Calculated properties

LiBeAs (P4/nmm) was studied in HSEsol, where its cell volume per atom equals 14.1 Å^3/atom. In experiments on it, the volume is 14.57 Å³/atom (diffraction).
Within DFT (r2SCAN), tetragonal barium zirconium tungsten nitride (BaZrWN$_{4}$) (I$\bar{4}$) is found to have a cell volume per atom of 20.4 Å^3/atom.
Within DFT (r2SCAN), Li-aegirine (FeLiSi$_{2}$O$_{6}$) (C2/c) is found to have a cell volume per atom of 10.5 Å^3/atom. When FeLiSi2O6 (C2/c) is measured, the volume is 10.42 Å³/atom (diffraction).
Within r²SCAN+rVV10, CdAs2O6 (P-31m) is found to have a cell volume per atom of 11.0 Å^3/atom. When CdAs2O6 (P-31m) is measured, the volume is 10.91 Å³/atom (293 K, diffraction).
Within r²SCANh, orthorhombic lanthanum scandium selenide (LaScSe$_{3}$) (Pnma) is found to have a cell volume per atom of 24.6 Å^3/atom.
Within r²SCAN+D4, hexagonal tungsten ditelluride (P6$_{3}$mc) is found to have a cell volume per atom of 27.3 Å^3/atom.
Ba2ThGeO6 (Fm-3m, No. 225) was studied in DFT (r2SCAN), where its cell volume per atom equals 14.9 Å^3/atom.
Within r²SCAN+rVV10, rhombohedral indium hydroxide (R3c) is found to have a cell volume per atom of 9.1 Å^3/atom.
Within HSEsol, monoclinic lithium copper oxide (LiCuO$_{2}$) (C2/m) is found to have a cell volume per atom of 9.0 Å^3/atom.
Within DFT (r2SCAN), hexagonal gadolinium scandium beryllium silicide (GdScBe$_{2}$Si$_{2}$) (P$\bar{6}$m2) is found to have a cell volume per atom of 16.5 Å^3/atom.
Hg2GeSe4 (I-4) was studied in r²SCAN+rVV10, where its cell volume per atom equals 26.4 Å^3/atom. In experiments on it, the volume is 25.87 Å³/atom (150 K, diffraction).
orthorhombic UNF$_{2}$ (Cmcm) was studied in r²SCAN+rVV10, where its cell volume per atom equals 12.8 Å^3/atom.
Within DFT (r2SCAN), orthorhombic strontium silver gold phosphide (Sr$_{2}$AgAuP$_{2}$) (Pmma) is found to have a cell volume per atom of 23.2 Å^3/atom.
Within r²SCAN+U, tetragonal rubidium lithium manganese iodide (RbLiMnI$_{4}$) (I$\bar{4}$) is found to have a cell volume per atom of 44.7 Å^3/atom.
tetragonal intermetallic W$_{4}$CoOs (I422) was studied in DFT (r2SCAN), where its cell volume per atom equals 15.1 Å^3/atom.
monoclinic BiSr$_{2}$O$_{3}$I (P2$_{1}$/m) was studied in r²SCAN+rVV10, where its cell volume per atom equals 23.3 Å^3/atom.
monoclinic Sr$_{2}$GeS$_{4}$ (P2$_{1}$/m) was studied in DFT (r2SCAN), where its cell volume per atom equals 25.4 Å^3/atom.
Within r²SCAN+rVV10, K2NbO3F (I4mm) is found to have a cell volume per atom of 15.1 Å^3/atom.
monoclinic barium titanium technetium oxide (Ba$_{3}$Ti$_{2}$Tc$_{2}$O$_{11}$) (P2/m) was studied in r²SCAN+U, where its cell volume per atom equals 12.6 Å^3/atom.
rhombohedral FeK$_{2}$IO$_{6}$ (R$\bar{3}$m) was studied in DFT (r2SCAN), where its cell volume per atom equals 12.8 Å^3/atom.
monoclinic Be$_{4}$SiN$_{4}$ (Cm) was studied in DFT (r2SCAN), where its cell volume per atom equals 7.5 Å^3/atom.
Within DFT-PBE, hexagonal rubidium vanadium fluoride (RbVF$_{3}$) (P6$_{3}$/mmc) is found to have a cell volume per atom of 17.1 Å^3/atom. Experimentally, RbVF3 (Pm-3m) has a volume of 14.63 Å³/atom (diffraction).
rhombohedral magnesium hafnate (R3c) was studied in PBE0, where its cell volume per atom equals 11.4 Å^3/atom.
orthorhombic Y$_{2}$SeS$_{2}$ (Pnma) was studied in DFT (r2SCAN), where its cell volume per atom equals 22.5 Å^3/atom.
ZrOsSi (P-62m) (no spin) was studied in DFT (r2SCAN), where its cell volume per atom equals 15.9 Å^3/atom.
Within DFT (r2SCAN), tetragonal SnPbAsS (P4/nmm) is found to have a cell volume per atom of 26.2 Å^3/atom.
Within r²SCAN+U, hexagonal Cr$_{3}$K$_{4}$Br$_{7}$F$_{6}$ (P$\bar{6}$) is found to have a cell volume per atom of 23.6 Å^3/atom.
Ca2EuSbN (P4/mmm) was studied in DFT (r2SCAN), where its cell volume per atom equals 23.7 Å^3/atom.
tetragonal strontium tantalum oxide (Sr$_{2}$TaO$_{4}$) (I4/mmm) was studied in DFT (r2SCAN), where its cell volume per atom equals 14.6 Å^3/atom.
Within DFT-PBE, orthorhombic cesium mercury selenide (Cs$_{2}$Hg$_{3}$Se$_{4}$) (Ibam) is found to have a cell volume per atom of 34.8 Å^3/atom.
Within DFT-PBE, tetragonal CsH$_{4}$IF$_{4}$ (I$\bar{4}$) is found to have a cell volume per atom of 23.2 Å^3/atom.
orthorhombic sodium palladium fluoride (NaPdF$_{3}$) (Pnma) was studied in hybrid DFT (HSE06), where its cell volume per atom equals 13.4 Å^3/atom.